When UCuNaTe3 (Cmcm, orthorhombic) is calculated with r2SCAN+rVV10, the distance to the next valence band of its spin is 0.04 eV.
When PbPdSiP4O14 (P21/m, monoclinic) is calculated with DFT-r2SCAN, the volume is 12.0 Å³/atom.
When Au2PtBa6O (P21/c, monoclinic) is calculated with DFT-r2SCAN, the mean Bader basin volume (Ba) is 32.8 Å³, the mean Bader basin volume (Pt) is 39.5 Å³, the mean Bader basin volume (Au) is 48.5 Å³ and the mean Bader basin volume (O) is 18.4 Å³.
We ran r2SCAN+rVV10 shifted to the HSE06 gap on CoHf6Br15 (Im-3m) and found that its refractive index at long wavelengths is 2.40, its electronic permittivity is 5.77, its refractive index at 589 nm is 2.84, its onset of direct absorption at 1 per μm is 1.94 eV, its calculated onset above band gap is 0.00 eV and its onset of direct absorption at 10 per μm is 2.26 eV.
When MoWGaO6 (Pc, monoclinic) is calculated with r2SCAN+U, the elastic constant (C46) is 2.4 GPa.
When Ir5Mn (Cmmm, orthorhombic) is calculated with DFT-r2SCAN, the formation energy is -0.16 eV/atom.
We ran DFT-r2SCAN on Cu15Al4Ge (P4/mmm) and found that its wavelength (dip in reflectance) is 440 nm and its reflectance (dip in reflectance) is 48 %.
When ordered Ba0.8Ca0.2Se (R-3m, rhombohedral) is calculated with r2SCAN+rVV10, the mean Bader basin volume (Ba) is 28.0 Å³, the mean Bader basin volume (Ca) is 15.1 Å³ and the mean Bader basin volume (Se) is 42.3 Å³.
We ran DFT-r2SCAN on ZnP2S6 (C2/c) and found that its electron mass (at 24° from [101]) is 0.58 m_e, its electron mass (at 20° from [10−1]) is 0.92 m_e and its electron mass (along b) is 1.5 m_e.
We ran DFT-HSE06 on PaS2I (Pmmn, orthorhombic) and found that its calculated band gap is 1.55 eV.
We ran DFT-r2SCAN on RuCo2Sc3 (P4/mmm, tetragonal) and found that its volume is 15.8 Å³/atom.
When Sb4O2S3 (P-1) is calculated with r2SCAN+rVV10, the volume is 23.9 Å³/atom.
We ran r2SCAN+rVV10 on C5H7NO (P21/c, monoclinic) and found that its volume is 8.4 Å³/atom. When it is measured, the volume is 8.76 Å³/atom (103 K, diffraction).
When ThCe2S5 (Pnma, orthorhombic) is calculated with DFT-r2SCAN, the energy above hull is 0.0 meV/atom, the cohesive energy is 5.99 eV/atom, the density is 5.83 g/cm³ and the formation energy with spin-orbit coupling is -2.401 eV/atom.
When C26H22N2O10S2 (P-1, triclinic) is calculated with r2SCAN+rVV10, the elastic constant (C45) is 0.6 GPa, the elastic constant (C46) is -1.6 GPa and the elastic constant (C56) is 0.6 GPa.
When perovskite CrMn2SbO6 is calculated with r2SCAN+U, the mean Bader charge (Mn) is 1.54 e, the mean Bader charge (Cr) is 1.91 e, the mean Bader charge (Sb) is 3.06 e and the mean Bader charge (O) is -1.34 e.